{"compound": "Na2SeS", "space_group": "P63mc", "method": "SOGGA11-X", "cell volume per atom [Å³ per atom]": 24.3}
{"compound": "intermetallic In3Ga", "space_group": "I4/mmm", "method": "LDA", "cell volume per atom [Å³ per atom]": 22.8}
{"compound": "Sr2OI2", "space_group": "Ibam", "system": "(100)-plane biaxial strain: +1%", "experiment": "unstrained Sr2OI2 (Ibam): volume = 31.09 Å³/atom (173 K, diffraction)", "method": "r²SCAN+D4", "cell volume per atom [Å³ per atom]": 31.8}
{"compound": "intermetallic HfTiIr6", "space_group": "Fm-3m", "method": "optB88-vdW", "cell volume per atom [Å³ per atom]": 15.1}
{"compound": "Ga3PAsBi", "space_group": "Imm2", "method": "r2SCAN", "cell volume per atom [Å³ per atom]": 24.6}
{"compound": "Hg3In3As2PSe3", "space_group": "Cm", "system": "(010)-plane biaxial strain: +4.5%", "method": "HSE06", "cell volume per atom [Å³ per atom]": 30.1}
{"compound": "Sn2Si3Ge3", "space_group": "Cm", "method": "LDA", "cell volume per atom [Å³ per atom]": 23.4}
{"compound": "Hf3C2N", "space_group": "I4/mmm", "method": "r2SCAN", "cell volume per atom [Å³ per atom]": 12.2}
{"compound": "intermetallic YZn5", "space_group": "F-43m", "experiment": "YZn5 (P6/mmm): volume = 17.00 Å³/atom (diffraction)", "method": "PBEsol", "cell volume per atom [Å³ per atom]": 16.6}
{"compound": "cubic antiperovskite Ca3GeO", "space_group": "Pm-3m", "experiment": "volume = 21.14 Å³/atom (diffraction)", "method": "HSE06", "cell volume per atom [Å³ per atom]": 21.0}
{"compound": "magnesium cadmium selenide MgCdSe2", "space_group": "P-4m2", "method": "PET-OMAD-S (machine-learned potential)", "cell volume per atom [Å³ per atom]": 27.1}
{"compound": "Zr3Cu3SiGe2", "space_group": "P-62m", "method": "PET-OMat-S (machine-learned potential)", "cell volume per atom [Å³ per atom]": 16.2}
{"compound": "copper(I) oxide (Cu2O)", "space_group": "Cmcm", "experiment": "Cu2O (Pn-3m): volume = 12.96 Å³/atom (diffraction)", "method": "vdW-DF3-opt2", "cell volume per atom [Å³ per atom]": 13.0}
{"compound": "radium strontium oxide Ra3SrO4", "space_group": "Cmmm", "method": "PBEsol", "cell volume per atom [Å³ per atom]": 21.3}
{"compound": "cadmium lead selenide CdPbSe2", "space_group": "Pmc21", "method": "SG4", "cell volume per atom [Å³ per atom]": 31.5}
{"compound": "Sr3VPO8", "space_group": "R3m", "system": "pressure: 10 GPa", "method": "PBEsol", "cell volume per atom [Å³ per atom]": 12.1}
{"compound": "Li2InAlSeS3", "space_group": "P1", "system": "(001)-plane biaxial strain: +1.6%", "method": "PBEsol", "cell volume per atom [Å³ per atom]": 22.0}
{"compound": "Ga4Se3S5", "space_group": "P1", "system": "-1.2% biaxial strain in the (001) plane", "method": "LDA", "cell volume per atom [Å³ per atom]": 21.2}
{"compound": "Mg3Pd6AgAu2", "space_group": "C2/m", "method": "r2SCAN", "cell volume per atom [Å³ per atom]": 15.8}
{"compound": "intermetallic Nb2RuNi", "space_group": "P4/mmm", "method": "BEEF-vdW", "cell volume per atom [Å³ per atom]": 15.2}
{"compound": "Heusler MnCo2Sb", "method": "PET-OMat-S (machine-learned potential)", "cell volume per atom [Å³ per atom]": 13.5}
{"compound": "ScAlN2", "space_group": "R-3m", "system": "at 4 GPa", "method": "LAK", "cell volume per atom [Å³ per atom]": 9.8}
{"compound": "RbHgBiBr3Cl3", "space_group": "P1", "method": "AM05", "cell volume per atom [Å³ per atom]": 37.8}
{"compound": "Sr2ZnGe3", "space_group": "Cm", "method": "PET-OMat-S (machine-learned potential)", "cell volume per atom [Å³ per atom]": 24.7}
{"compound": "SrPbFeTaO6", "space_group": "F-43m", "method": "PBEsol+U", "remark": "not the ground state", "cell volume per atom [Å³ per atom]": 12.5}
{"compound": "YBiSbInO6", "space_group": "R3", "system": "pressure: 2 GPa", "method": "PET-OMat-S (machine-learned potential)", "cell volume per atom [Å³ per atom]": 15.4}
{"compound": "AuCuGa2O4", "space_group": "P-6m2", "system": "at 8 GPa", "method": "PBEsol", "cell volume per atom [Å³ per atom]": 10.9}
{"compound": "silver indium telluride (AgInTe2)", "space_group": "I-42m", "system": "(110)-plane biaxial strain: -1%", "experiment": "unstrained AgInTe2 (I-42d): volume = 33.02 Å³/atom (diffraction)", "method": "PET-MAD-S 1.6 (machine-learned potential)", "cell volume per atom [Å³ per atom]": 33.7}
{"compound": "lithium vanadium fluoride LiVF6", "space_group": "C2/m", "system": "under uniaxial strain of +2.4% in the [001] direction", "method": "r²SCAN+D3(BJ)", "cell volume per atom [Å³ per atom]": 12.5}
{"compound": "magnesium beryllium zinc telluride MgBeZnTe3", "space_group": "P3m1", "method": "LDA", "cell volume per atom [Å³ per atom]": 26.6}
{"compound": "intermetallic Au4In7Sn", "space_group": "P-43m", "method": "PET-OMAD-S (machine-learned potential)", "cell volume per atom [Å³ per atom]": 23.5}
{"compound": "Nb3Rh", "space_group": "Fm-3m", "experiment": "Nb3Rh (Pm-3n): volume = 16.73 Å³/atom (diffraction)", "method": "rSCAN", "cell volume per atom [Å³ per atom]": 16.7}